SevenNet-0 (machine-learned potential) run on ordered Ni2Ge0.5Si0.5 (Pmn2_1) finished: ΔHf = -0.44 eV/atom
PBEsol run on ordered Sc0.5Al0.5N (I4_1/amd) finished: mass density = 4.201 g/cm^3, ⟨dNN⟩ = 2.038 Å, cell parameter a = 4.351 Å, lattice parameter c = 8.349 Å, shortest interatomic distance involving Al = 1.992 Å
LAK run on Mn3GaN (manganese gallium nitride) (Pm-3m) finished: density of states within about 0.2 eV of the Fermi energy = 0.382 states/eV per atom, spin polarisation near the Fermi level = -63.26 %, maximum atom-resolved spin moment = 3.805 Bohr magnetons [experiment: ordered moment 2.34 μB (cubic, for Mn, 4.2 K)]
PBEsol run on tetrataenite (FeNi) finished: density of states within about 0.2 eV of the Fermi energy = 0.636 states/eV per atom, avg. Fermi velocity vF = 4.525 10⁵ m/s, spin polarisation near the Fermi level = -30.30 %, maximum atom-resolved spin moment = 2.517 Bohr magnetons [experiment: FeNi (alloy, Fm-3m): ordered moment 2.6 μB (for Fe, neutron diffuse scattering)]